Simulation summary

- zincblende SiSn: WC volume 26.9 Å³/atom
- AlB2-type calcium disilicide: HSE volume 20.3 Å³/atom; vs experiment: CaSi2 (P-3m1): volume 22.25 Å³/atom (diffraction)
- anti-ThCr2Si2-type Gd₂BiO₂: GGA-PBEsol volume 20.2 Å³/atom
- orthorhombic LaCuZn₂Ge in Imm2: r²SCAN volume 18.7 Å³/atom
- tetragonal WMoRuRh in P4mm, 3/3 SL: r²SCAN volume 14.7 Å³/atom
- rhombohedral RbAlAsH in R3m: HSE volume 23.3 Å³/atom
- monoclinic BaSr₂TeS₂ in Cc: HSE volume 32.7 Å³/atom
- tetragonal CdY₃Al₂ in P4/mmm: r²SCAN volume 24.3 Å³/atom
- tetragonal Pt₂AuZn in P4/mmm: r²SCAN volume 15.4 Å³/atom
- rhombohedral Hf₃Zr₃N₂ in R3̄, 2/2 SL: SevenNet-l3i5 (machine-learned potential) volume 18.0 Å³/atom
- tetragonal La₂Pd₄Sb₂AsP in P4̄m2, 1/1 SL: PET-OMat-S (machine-learned potential) volume 21.2 Å³/atom
- Hf2Ti2In in Pmmn, 2 + 2 superlattice: r²SCAN volume 20.1 Å³/atom
- Au2NiRhO4 in R-3m, 1 + 1 superlattice: r²SCAN volume 12.1 Å³/atom
- monoclinic Sc₄Mn₂Fe₂Si₃Ge in Pm, 2/2 SL: GGA-PBEsol volume 14.8 Å³/atom
- cubic TiIrRhZn in F4̄3m: GGA-PBEsol volume 13.7 Å³/atom
- TiRhNi4 in F-43m: HISS volume 11.6 Å³/atom